Volume, by material and method

C6H15N3O9 (P21)
- calculated, r2SCAN+rVV10: 7.93 Å³/atom
- lab: 8.34 Å³/atom (293 K, diffraction)

C17H15N5O2 (P1)
- calculated, r2SCAN+rVV10: 9.07 Å³/atom
- lab: 9.47 Å³/atom (120 K, diffraction)

Ho3SbO3 (C2/m)
- calculated, r2SCAN: 18.07 Å³/atom
- lab: 18.28 Å³/atom (293 K, diffraction)

Pr2Pd2Pb (P4/mbm)
- calculated, r2SCAN: 24.67 Å³/atom
- lab: 23.81 Å³/atom (diffraction)